Simulation summary

tetragonal CsMnSb (P4/nmm, No. 129) by DFT (PBE) => largest local spin magnetic moment μ<sub>spin</sub> 4.131 μ_B; vs expt.: ordered moment 4.31 μB (powder, for Mn, 10 K, neutron diffraction)
CaSnGe2 (P4/mmm) by AM05 (remark: doubtful) => mean carrier speed at the Fermi energy 6.589 10⁵ m/s